DFT results

TiTaAl$_2$ [Pmmm] | DFT (PBEsol) | a-axis length: 2.813 Å | unit-cell parameter b: 4.063 Å | c-axis lattice parameter: 5.610 Å | crystal density: 7.323 g/cm^3 | mean NN distance: 2.795 Å
InAlN2 [R3m], +1.6% biaxial strain in the (0001) plane, other dimensions held | DFT (PBEsol) | direction-averaged hole mass m$_h$ (harmonic mean): 0.307 m0 | energy relative to the unstrained structure: 7.425 meV per atom | average in-plane normal stress (+ tensile, − compressive): 5.706 GPa
AlIn$_3$N$_4$ [P$\bar{4}$3m] | vdW-DF (remark: doubtful) | direction-averaged hole mass m$_h$ (harmonic mean): 1.367 m0
Zn$_2$SSe [P3m1], +0.8% biaxial strain in the (0001) plane | DFT (PBEsol) (remark: without LO-TO splitting) | highest phonon wavenumber at q = 0 (without LO–TO splitting): 301 cm⁻¹
MoP [P-6m2] | DFT (PBEsol) | bulk modulus K: 238 GPa [experimental value: bulk modulus 213 GPa (WC-type hexagonal, powder, 300 K, high-pressure synchrotron XRD)]
anti-CdI2-type ditantalum carbide | r2SCAN meta-GGA | ρ × λ parallel to the c axis: 19.72 10⁻¹⁶ Ω m²
NbO [Pm-3m] | MS2 | electronic density of states near the Fermi level (within about 0.2 eV): 0.366 states/eV per atom
Ga2AlN3 [P3m1], +3% biaxial strain in the (0001) plane | GW (G0W0 from PBE) | theoretical E$_g$: 3.06 eV [experimental value: Ga2AlN3 (alloy, P63mc): band gap 4.09 eV (film, photoluminescence peak)]